We ran r2SCAN meta-GGA on Pd5Ga3 [Pbam] and found that its volume per atom is 14.6 Å³/atom. As measured, it has a volume of 14.35 Å³/atom (diffraction).
When zinc beryllium oxide (ZnBe₃O₄) [I4̄2m] is calculated with r2SCAN meta-GGA, the volume per atom is 8.0 Å³/atom.
When rubidium palladium oxide (Rb₃PdO₂) [Pnnm] is calculated with r2SCAN meta-GGA, the volume per atom is 25.3 Å³/atom.
We ran r2SCAN meta-GGA on Sr2LaFe2O7 [I4/mmm] and found that its volume per atom is 12.6 Å³/atom.
When Cd3Ti2O7 [Cmc21] is calculated with r2SCAN meta-GGA, the volume per atom is 11.7 Å³/atom.
When ordered In₁.₅Ga₀.₅O₃ [R3̄] is calculated with r2SCAN meta-GGA, the volume per atom is 12.2 Å³/atom.
We ran vdW-DF-cx on Zr2C [R-3m] and found that its volume per atom is 16.8 Å³/atom.
When lithium cadmium tin sulfide (Li₂CdSnS₄) [Pmn2₁] is calculated with HSE06+D3, the volume per atom is 21.6 Å³/atom. Experimentally, it has a volume of 22.48 Å³/atom (296 K, diffraction).
When hafnium silicide (Hf₃Si₂) [P4/mbm] is calculated with r2SCAN meta-GGA, the volume per atom is 17.9 Å³/atom.
We ran r2SCAN meta-GGA on La4SnTe3 [Cmmm] and found that its volume per atom is 34.9 Å³/atom.
When the Mg-Ag compound MgAg₅ [Cmmm] is calculated with r2SCAN meta-GGA, the volume per atom is 17.4 Å³/atom.
When Ba2MgCoCr2F14 [C2/c] is calculated with r²SCAN+U, the volume per atom is 12.9 Å³/atom.